DFT results

Formula, Symmetry, System, Theory, Result, measured
TaWSe2Te2, P-6m2, +1.5% biaxial strain in the (0001) plane, r2SCAN+rVV10, density of states within about 0.2 eV of the Fermi energy 0.740 states/eV per atom, -
alpha-NiS, -, uniaxial strain ε = +1% along [1-100], DFT (PBEsol), V/N 12.8 Å3/atom, "unstrained NiS (P63/mmc): volume 13.71 Å³/atom (300 K, diffraction)"
tetragonal SnBiSbTe4, I-4m2, -, DFT (PBEsol), V/N 33.6 Å3/atom, -
rhombohedral Sc3InBN5, R3m, -, DFT (PBE), harmonic average of the effective mass of holes over crystal directions 0.646 m0, -
monoclinic CdMn2O3, C2/m, non-spin-polarized, DFT-LDA, density of states within about 0.4 eV of the Fermi energy 1.054 states/eV per atom, -
cubic GeF2, Fm-3m, -, HSE06@PBE, calculated E_g (direct) 5.519 eV, -
Ag2Cu3NiSn2, Pm, +1% uniaxial strain along [001], DFT (PBEsol), longest Ag bond length in the first coordination shell 3.102 angstrom; mean transverse normal strain -0.419 %, -
rhombohedral NaInO2, R-3m, -, revPBE+D3(BJ), m_e* 0.30 m0, -